Computed values

In experiments on unstrained C (Fd-3m), the volume is 5.67 Å³/atom (293 K, diffraction). According to vdW-DF2, rhombohedral C (R-3m, #166) (+1.2% biaxial strain in the (0001) plane) has a volume per atom of 9.3 Å³/atom.

Measurements on Li (Im-3m) find a volume of 21.61 Å³/atom (293 K, diffraction). At the MEAM (force field) level, body-centered cubic Li (started as bcc) shows a volume per atom of 22.0 Å³/atom.

At the DFT (PBE) level, monoclinic molybdenum chromium oxide MoCrO<sub>6</sub> (Pm, #6) (remark: doubtful) shows an effective mass of electrons of 3.31 m₀.

At the RPBE level, orthorhombic intermetallic FeCoPtNi (Pmmm, #47) (remark: doubtful) shows a ⟨v<sub>F</sub>⟩ of 3.841 10⁵ m/s.

According to r2SCAN+D4, monoclinic BiSb<sub>3</sub>Te<sub>6</sub> (C2/m, #12) (remark: doubtful: it includes the strain energy of another functional's geometry) has a ΔE relative to the Pm configuration of -0.439 meV per atom.

According to PBE+U, rhombohedral lithium chromium nickel oxide Li<sub>3</sub>Cr<sub>3</sub>NiO<sub>8</sub> (R-3m, #166) has a total magnetic moment per atom of 0.60 μB/atom.

At the DFT (PBE) level, rhombohedral molybdenum tantalum silicide MoTaSi<sub>2</sub> (R-3m, #166) shows a bulk modulus B of 167 GPa.

At the MACE-MPA-0 (machine-learned potential) level, FeAl (Pm-3m) (+2% uniaxial strain along [001], other dimensions held) (remark: without LO-TO splitting) shows a highest phonon wavenumber at q = 0 (without LO–TO splitting) of 279 cm^-1.

At the DFT (PBE) level, TaMoO4 (P21/c) shows a total magnetic moment per atom of 0.48 μB/atom.

According to BLYP, WP2 (Cmc21) (+3.38% shear strain between [100] and [010]) has a DOS near E<sub>F</sub> (about ±0.2 eV) of 0.177 states/eV per atom.

At the GFN1-xTB (tight binding) level, TiS (P-6m2) (-1% uniaxial strain along [0001]) shows a min. optical phonon freq. at Γ (imag. as negative) of 245.8 cm^-1.

At the DFT (LDA) level, L10 FePt (remark: without LO-TO splitting) shows a highest phonon wavenumber at q = 0 (without LO–TO splitting) of 240 cm^-1.

According to PET-OMat-S+D3(BJ) (machine-learned potential), In3NO3 (R-3m) has a volume per atom of 14.0 Å³/atom.

According to DFT (PBEsol), orthorhombic tin sulfide SnS (Pnma, #62) (-1% uniaxial strain along [001]) has a d<sub>max</sub> from Sn to its first coordination shell of 2.684 Å and an average Poisson strain of 0.313 %.

In experiments on InGaP2 (phase not stated), the band gap is 1.83 eV (p-type layer in tandem cell). At the PBE0 level, CuAu-type InGaP<sub>2</sub> shows a calculated electronic band gap of 2.42 eV.

According to DFT (PBEsol), Sc2Al3In3O12 (R3) has a unit-cell edge length a of 5.199 Å, a c-axis lattice parameter of 27.44 Å, a mass per unit volume of 5.484 g/cm3 and a mean NN distance of 1.956 Å.

According to DFT (r2SCAN), monoclinic In<sub>5</sub>N<sub>2</sub>P<sub>3</sub> (Cm, #8) (-2% biaxial strain in the (11-20) plane) has a DOS near E<sub>F</sub> (about ±0.2 eV) of 0.060 states/eV per atom, a strain energy per atom of 8.257 meV per atom and an average of the two in-plane principal stresses (tension taken as positive) of -3.189 GPa.

According to DFT (PBE), rhombohedral intermetallic YZr<sub>4</sub>Ni<sub>5</sub>Sn<sub>5</sub> (R3m, #160) has a unit-cell edge length a of 4.370 Å and a c-axis lattice parameter of 54.01 Å.

According to HSE06@PBE, tetragonal Zr<sub>2</sub>N<sub>2</sub>O (I4/mmm, #139) (at 4.5 GPa) has a calculated electronic band gap of 2.93 eV.

According to DFT (PBE), rutile WO<sub>2</sub> (+3% biaxial strain in the (001) plane) has a DOS near E<sub>F</sub> (about ±0.2 eV) of 0.231 states/eV per atom.

According to SevenNet-0 (machine-learned potential), monoclinic palladium bismuth sulfide Pd<sub>3</sub>Bi<sub>2</sub>S<sub>2</sub> (C2/m, #12) has a ΔE<sub>f</sub> of -0.37 eV per atom.

According to DFT (r2SCAN), orthorhombic FePI (Pmn2<sub>1</sub>, #31) has a volume per atom of 18.3 Å³/atom.

According to DFT (PBEsol), tetragonal hafnium oxide HfO<sub>2</sub> (P4<sub>2</sub>/nmc, #137) (at 8 GPa) has a change in cell volume of -3.529 %.

At the DFT (PBEsol) level, CoNi3Al4 (Im-3m) (-0.5% biaxial strain in the (001) plane) shows a volume per atom of 11.6 Å³/atom.

According to LAK, trigonal Cd<sub>4</sub>Zn<sub>2</sub>SSe<sub>5</sub> (P3m1, #156) (-1% biaxial strain in the (0001) plane) has a calculated direct band gap of 1.501 eV.

According to r2SCAN+rVV10, trigonal W<sub>2</sub>Mo<sub>2</sub>S<sub>7</sub>Te (P3m1, #156) (+0.75% biaxial strain in the (0001) plane) has a calculated direct band gap of 1.079 eV.

According to DFT (PBE), monoclinic ZnSiN<sub>2</sub> (P2<sub>1</sub>/c, #14) (-1.5% biaxial strain in the (001) plane, other dimensions held) has a mean NN distance of 1.805 Å, a min. Zn–1NN distance of 1.963 Å and a d<sub>max</sub> from Zn to its first coordination shell of 2.089 Å.

At the PET-OMat-S+D3(BJ) (machine-learned potential) level, Bi3InSe3Te3 (R3m) (remark: without LO-TO splitting) shows a highest phonon wavenumber at q = 0 (without LO–TO splitting) of 163 cm^-1.

At the MACE-MPA-0 (machine-learned potential) level, tetragonal strontium lead ruthenium oxide SrPbRu<sub>2</sub>O<sub>6</sub> (I-42m, #121) shows a min. optical phonon freq. at Γ (imag. as negative) of -86.53 cm^-1.

According to DFT (PBEsol), Zn5S3SeTe (R3m) has a volume per atom of 21.5 Å³/atom.

According to AM05, alpha-LiH<sub>2</sub>N (I-4, #82) (at 6 GPa) has an effective mass of electrons of 0.58 m₀.

According to PET-OMat-S (machine-learned potential), orthorhombic W<sub>2</sub>TeO<sub>9</sub> (Cmmm, #65) (-2.4% uniaxial strain along [100]) has a strain energy per atom of 9.815 meV per atom and a σ (uniaxial, tension positive) of -8.550 GPa.